Task: estimate the DFT (r2SCAN) result for the neutral V$_{K}$ defect in antifluorite dipotassium monoxide (48-atom cell, K-rich growth conditions).
Answer: E$_{form}$ 1.93 eV

Task: estimate the EAM (force field) result for the (110) surface plane of FeCoPtNi (P4mm, no. 99) (5.5 Å thick film).
Answer: surface formation energy 2.30 J/m^2

Task: estimate the DFT (PBE) result for K (Im-3m).
Answer: compression modulus 7 GPa
Experimentally, K (Im-3m) has a bulk modulus of 3.2 GPa (isothermal).

Q: What does DFT (PBE) give for orthorhombic lanthanum dititanate (Cmc2$_1$, no. 36)?
A: The computed largest E$_g$ near the Fermi energy is 3.010 eV and the computed electronic gap between occupied and empty levels is 3.010 eV.
As measured, La2Ti2O7 (layered perovskite, P21) has a band gap of 4.05 eV (powder, UV-Vis diffuse reflectance).

Task: estimate the WC result for a sheet of WSe2.
Answer: E$_{vac}$ − E$_{VBM}$ 5.30 eV

Q: What does HSE06@PBE give for the (111) surface plane of vacancy-ordered double perovskite cesium chlorostannate (6.2 Å thick film)?
A: The CBM depth below vacuum is 3.66 eV.

Task: estimate the BLYP result for the (100) surface of BaCoFeAs2 (I-4m2) (3.9 Å film) (remark: doubtful: it includes the strain energy of another functional's geometry).
Answer: surface formation energy 0.87 J/m^2

Q: What does HSE06@PBE give for the (11$\bar{2}$0) surface plane of Cd$_2$SSe (P3m1, no. 156) (6.3 Å thick film)?
A: The computed E$_{gap}$ is 2.74 eV.